First-principles data

Task: estimate the HSE06 hybrid DFT result for Al4BAs5 (space group R3m).
Answer: theoretical band gap 1.07 eV

Task: estimate the GGA-PBEsol result for Fe$_2$RuIn$_3$ (space group P4/mmm, tetragonal).
Answer: net moment 0.65 μB/atom

In experiments on unstrained GaS (3-layer polytype, R-3m), a = 3.605, c = 23.45 Å (powder X-ray diffraction). In experiments on unstrained GaS (P63/mmc), the density is 3.86 g/cm³ (298 K).
Q: What does r2SCAN+D3(BJ) give for gallium(II) sulfide (GaS) (space group R$\bar{3}$m, rhombohedral) (uniaxial [11$\bar{2}$0] strain of -1%)?
A: The lattice constant c is 23.21 Å, the density is 3.953 g/cm³, the mean distance to the nearest neighbour is 2.322 Å, the shortest distance from S to its first shell of neighbours is 2.322 Å, the longest distance from S to its first shell of neighbours is 2.330 Å and the mean transverse strain is 0.205 %.

Q: What does r2SCAN meta-GGA give for scandium niobate (ScNbO$_4$) (space group C2/m, monoclinic)?
A: The volume is 13.8 Å³/atom.

Task: estimate the r2SCAN meta-GGA result for CdSc2O (space group R3m).
Answer: resistivity times mean free path, ρλ (in the basal plane) 13.53 10⁻¹⁶ Ω m² and resistivity times mean free path, ρλ (along c) 43.29 10⁻¹⁶ Ω m²

Task: estimate the HSE06 hybrid DFT result for Ga$_5$P$_3$Sb$_2$ (space group R3m, rhombohedral) (uniaxial [11$\bar{2}$0] strain of -0.8%).
Answer: theoretical band gap 0.38 eV

Task: estimate the HSE06 hybrid DFT result for SrVNO$_2$ (space group Ima2, orthorhombic).
Answer: volume 11.9 Å³/atom

Q: What does GGA-PBEsol give for Pb$_4$GeTe$_5$ (space group Immm, orthorhombic)?
A: The elastic Debye temperature is 197.4 K.

Task: estimate the r2SCAN meta-GGA result for La$_2$Zn$_2$I (space group P$\bar{6}$m2, hexagonal).
Answer: resistivity from phonons at 300 K (in the basal plane) 167.3 μΩ cm, resistivity from phonons at 300 K (along c) 118.3 μΩ cm, electron-phonon coupling constant λ 1.069 and electrons' mean free path at 300 K 1.598 nm

Task: estimate the r2SCAN+D3(BJ) result for Rb$_2$SeO$_2$F$_4$ (space group I4/mmm, tetragonal) (remark: without LO-TO splitting).
Answer: top optical phonon 882 cm-1

Measurements on PtAl2 (Fm-3m) find a volume of 17.20 Å³/atom (diffraction).
Q: What does PET-MAD-S 1.6 (machine-learned potential) give for CaF2-type platinum dialuminide?
A: The volume is 17.2 Å³/atom.

Q: What does r2SCAN+SOC give for Ag2MgGeS2Te2 (space group Fmm2)?
A: The theoretical smallest direct gap is 0.333 eV.

Q: What does HSE06 hybrid DFT give for InAl$_3$N$_4$ (space group Amm2, orthorhombic) (uniaxial strain ∥ [100]: -2.4%, transverse dimensions constant)?
A: The theoretical smallest direct gap is 3.160 eV.

Task: estimate the GGA-PBEsol result for Ga$_5$P$_4$Sb (space group I$\bar{4}$m2, tetragonal) (lattice fixed to that of In$_5$P$_4$Sb) (remark: without LO-TO splitting).
Answer: top optical phonon 285 cm-1

Task: estimate the OFR2 result for Mg$_2$Cd$_3$S$_3$Se$_2$ (space group R3m, rhombohedral).
Answer: hole mass (harmonic mean over directions) 0.406 m_e

Q: What does SCAN+rVV10 give for AuSn$_2$Sb (space group R$\bar{3}$m, rhombohedral)?
A: The volume is 25.0 Å³/atom.

Q: What does PET-OMAD-S (machine-learned potential) give for Cs$_2$KInBr$_2$Cl$_2$ (space group P2/m, monoclinic) (remark: doubtful: the cell and its end members may not have kept one structure)?
A: The energy of mixing from Cs2KInBr4 and Cs2KInCl4 in the P2/m structure is 10.04 meV/atom.

Q: What does HSE06+D3(BJ) give for CdPSe$_3$ (space group R$\bar{3}$, rhombohedral)?
A: The theoretical smallest direct gap is 2.530 eV.

Task: estimate the DFT-LDA result for Mn$_2$BiS (space group C2/m, monoclinic).
Answer: theoretical band gap 0.00 eV

Task: estimate the LDA (VWN) result for Hf$_2$ZrTiN$_4$ (space group Pmmm, orthorhombic).
Answer: density of states within about 0.2 eV of the Fermi level 0.361 states/eV per atom

Task: estimate the rev-vdW-DF2 result for Y$_4$ZrCu (space group P4/mmm, tetragonal) (remark: doubtful: it includes the strain energy of another functional's geometry).
Answer: energy of formation -0.04 eV/atom

Q: What does r2SCAN meta-GGA give for monoclinic AgSeO3 (space group P21/m, No. 11) (+3% isotropic strain within the (001) plane)?
A: The volume is 13.0 Å³/atom.

Q: What does PET-OMAD-S (machine-learned potential) give for Pb$_5$SnS$_2$Te$_4$ (space group Pm, monoclinic)?
A: The volume is 30.3 Å³/atom.

Task: estimate the BEEF-vdW result for PdCu2Al (space group F-43m).
Answer: energy of formation -0.37 eV/atom

Task: estimate the BLYP+U result for Na$_2$V$_2$Br$_5$Cl (space group Amm2, orthorhombic) (remark: not the ground state).
Answer: largest spin moment on one atom 2.708 μB

Task: estimate the HSE06 hybrid DFT result for TaPSe (space group Immm, orthorhombic).
Answer: theoretical band gap 0.00 eV

Q: What does sX-LDA give for Ba$_2$NiAgAs$_2$ (space group P$\bar{6}$m2, hexagonal)?
A: The theoretical band gap is 0.00 eV.

Q: What does GAM give for In$_2$SeS (space group R3m, rhombohedral)?
A: The hole mass (harmonic mean over directions) is 0.302 m_e.

Task: estimate the r2SCAN meta-GGA result for InGa4P2Sb3 (space group R3m) (at 2 GPa).
Answer: lowest optical phonon at the zone centre (negative if imaginary) 34.47 cm⁻¹

Task: estimate the r2SCAN meta-GGA result for magnesium boron nitride (Mg$_3$BN$_3$) (space group P4/mmm, tetragonal) (uniaxial [110] strain of -2.4%) (remark: without LO-TO splitting).
Answer: top optical phonon 1782 cm-1

Task: estimate the PET-OMAD-S (machine-learned potential) result for GaAlAsSb (space group P3m1, trigonal).
Answer: shear modulus (Hill average) 29.68 GPa, Young's modulus (Hill average) 75.45 GPa, elastic constant C11 95.77 GPa, elastic constant C12 38.14 GPa, elastic constant C13 27.59 GPa and elastic constant C33 116.8 GPa

Q: What does r2SCAN meta-GGA give for In3AlP3As (space group Amm2) (-2.4% biaxial strain in the (010) plane)?
A: The longest distance from Al to its first shell of neighbours is 2.450 Å and the strain normal to the (010) plane is 1.761 %.